AuIn2 (space group Fm-3m, cubic); revPBE; G (polycrystalline average): 17.2 GPa; E (polycrystalline average): 46.0 GPa; ν_iso: 0.340; single-crystal elastic constant C11: 69.0 GPa; single-crystal elastic constant C12: 37.3 GPa; single-crystal elastic constant C13: 37.3 GPa
CdCl2-type NiCl2 (space group R-3m), on the r2SCAN+D3 structure; HSE (remark: on the structure from r²SCAN+D3, of the electrons alone, at long wavelengths); RI: 1.90; optical anisotropy Δn: 0.232
hexagonal CuSe; MS2; V/N: 19.6 Å3/atom; vs experiment: volume 19.31 Å³/atom (diffraction)
marcasite-type RuP2, geometry: r2SCAN; DD-r2SCANH with spin-orbit coupling; calculated band-gap energy: 0.88 eV; vs experiment: optical gap 0.8 eV (single crystal, 298 K, contains 0.85 wt% Sn from flux, optical absorption edge)
Li2GeO3 (space group Cmc21, orthorhombic); BLYP; G (polycrystalline average): 42.7 GPa; E (polycrystalline average): 105 GPa; ν_iso: 0.228; single-crystal elastic constant C11: 122 GPa; single-crystal elastic constant C12: 34.7 GPa; single-crystal elastic constant C13: 36.2 GPa
dolomite CaMg(CO3)2 (space group R-3); r²SCAN (remark: of the electrons alone, at long wavelengths); optical anisotropy Δn: 0.171; vs experiment: size of the birefringence 0.185 (dolomite, at 589 nm)
anglesite (PbSO4) (space group Pnma, orthorhombic); revPBE+D3 (remark: D3 may have made this false); V/N: 13.9 Å3/atom
chalcopyrite CuGaS2; BLYP; ion-clamped dielectric constant: 9.73; vs experiment: electronic permittivity 6.15 (298 K)
W5B21 (space group P63/m, hexagonal); HSE06+D3; V/N: 8.2 Å3/atom
La2Zr2O7 (space group Fd-3m, cubic); MS2; compression modulus: 168 GPa; vs experiment: bulk modulus 168 GPa (powder, synchrotron XRD in a diamond anvil cell)
rhombohedral perovskite PrAlO3; GGA-PBEsol (remark: 4f levels left out); calculated band-gap energy: 4.03 eV
hexagonal ReB2 (space group P63/mmc); MS2; v_L: 7.65 km s⁻¹; shear wave velocity: 4.77 km s⁻¹; Debye characteristic temperature: 748 K; vs experiment: Debye temperature 731 K (hexagonal ReB2 type, 295 K, from elastic constants, resonant ultrasound spectroscopy)
A15 Cr3Ga (space group Pm-3n, cubic); RPBE; formation energy: -0.01 eV/atom; vs experiment: formation enthalpy -47.2 kJ/mol (powder, 298 K, direct synthesis calorimetry)
BiSeI (space group Pnma, orthorhombic); RPBE (remark: it relaxed far from the starting structure); formation energy: -0.42 eV/atom; vs experiment: formation enthalpy -27.2 kcal/mol, or -0.393 eV/atom (vapour pressure measurement)
zinc blende GaSb; PBE0; formation energy: -0.27 eV/atom; vs experiment: formation enthalpy -41.8 kJ/mol, or -0.217 eV/atom (298 K)
La3LuSe6 (space group Pnnm); r2SCANh; calculated band-gap energy: 1.23 eV; vs experiment: band gap 1.26 eV (powder, diffuse reflectance)
tetragonal Cd3P2; vdW-DF-cx; cell length a: 8.731 Å; lattice parameter c: 12.247 Å; vs experiment: a = 8.763, c = 12.3 Å
Zn2MoO4(TeO3) (space group P21); vdW-DF3-opt2; V/N: 14.2 Å3/atom; vs experiment: volume 14.14 Å³/atom (293 K, diffraction)
NaBO2 (space group R-3c); r2SCAN+rVV10; formation energy: -2.46 eV/atom; vs experiment: formation enthalpy -977 kJ/mol, or -2.531 eV/atom (298 K)
β-K2SO4-type Ba2SiO4; r2SCANh; calculated E_g^dir: 6.25 eV
Co2B (space group I4/mcm, tetragonal); GGA-PBE; cell length a: 4.949 Å; vs experiment: a = 5.02, c = 4.22 Å (tetragonal CuAl2-type)
monticellite (CaMgSiO4) (space group Pnma, orthorhombic); LAK; V/N: 12.2 Å3/atom; vs experiment: volume 12.20 Å³/atom (diffraction)
α-KHF2 (space group I4/mcm, tetragonal); BEEF-vdW; calculated E_g^dir: 6.93 eV
K2CuNbS4 (space group Fddd, orthorhombic); MS2; cell length a: 5.506 Å; lattice parameter b: 13.224 Å; lattice parameter c: 23.318 Å; vs experiment: a = 5.585, b = 13.132, c = 23.126 Å (diffraction, on the paper's own axes)
CsYCdSe3 (space group Cmcm), on the r2SCAN+rVV10 structure; G0W0@PBE; calculated E_g^dir: 3.45 eV; vs experiment: optical gap 2.54 eV (for light along the 11.1 Å axis, at an unstated temperature, by optical absorption, on a single crystal)
orthorhombic Ni2Si; r²SCAN; cell length a: 4.958 Å; lattice parameter c: 7.002 Å; vs experiment: a = 4.992, b = 3.741, c = 7.061 Å (on the paper's own axes)
CrF2 (space group P21/c, monoclinic); optB88-vdW; spin moment at the Cr site: 3.01 μB; vs experiment: ordered moment 3.96 μB (for Cr, 4.2 K)
nine-layer rhombohedral BaRuO3; BLYP; cell length a: 5.888 Å; lattice parameter c: 22.140 Å; vs experiment: a = 5.75, c = 21.6 Å (9R, ceramic)
CeS (space group Fm-3m); revPBE; G (polycrystalline average): 49.7 GPa; E (polycrystalline average): 121 GPa; ν_iso: 0.214; single-crystal elastic constant C11: 202 GPa; single-crystal elastic constant C12: 4.1 GPa; single-crystal elastic constant C13: 4.1 GPa
orthorhombic SiSe2 (space group Ibam); OFR2; cell length a: 6.187 Å; lattice parameter b: 9.396 Å; lattice parameter c: 5.869 Å; vs experiment: a = 5.998, b = 9.669, c = 5.851 Å (diffraction, on the paper's own axes)
spinel CoCr2O4 (space group Fd-3m); PBE+D3 (remark: D3 may have made this false); net spin moment: 0.00 μB/atom; vs experiment: saturation moment per atom 0.0257 μB (spinel, 0 K)
L10 FePt (space group P4/mmm); vdW-DF2; spin moment at the Fe site: 3.01 μB; spin moment at the Pt site: 0.40 μB; vs experiment: ordered moment 2.8 μB (for Fe, by neutron diffraction, on a bulk sample)